Simulation summary

- Cu2Mn (P-3m1), (0001) face, 6.2 Å slab: DFT (LDA) (remark: doubtful) mean nearest-neighbour (NN) spacing 2.430 Å, film thickness t from the outermost nuclear positions 4.132 Å, smallest interatomic separation 2.430 Å
- M'-yttrium orthotantalate: DFT-PBEsol computed direct band gap 4.428 eV [experiment: YTaO4 (C2/c): optical gap = 5.0 eV (single crystal, absorption edge from Tauc plots of polarized transmittance)]
- BiSb3Te6 (Pm): PBE+D3(BJ) volume 32.1 Å³/atom
- ZnMn (Pm-3m), (110) face, 10.4 Å slab: DFT-PBEsol magnetization M 1.57 μ_B/atom
- ordered Hf0.5Zr0.5Al3 (Cmcm): SCAN (remark: doubtful: it includes the strain energy of another functional's geometry) E_f -0.47 eV atom⁻¹
- Ag2GeS3 (Cmc21): DFT-PBEsol unit cell dimension a 11.67 Å, b-axis lattice constant 6.896 Å, c-axis lattice parameter 6.428 Å, ρ 4.939 g cm⁻³, mean nearest-neighbour (NN) spacing 2.303 Å, smallest interatomic separation 2.188 Å [experiment: a = 11.791, b = 7.079, c = 6.344 Å (diffraction, on the paper's own axes), density = 4.82 g/cm³ (orthorhombic, experimental)]
- ordered Sn0.5Ge0.5, (100) thin film, around 11 angstroms thick, outermost tin swapped out for lead: DFT-PBE density of electronic states g(E) within roughly 0.2 eV on either side of the Fermi level 0.388 states/eV per atom
- Al3Ni2Ti (P-3m1), (10-10) face, 4.8 Å slab: DFT-PBE E_surf 1.43 J m⁻²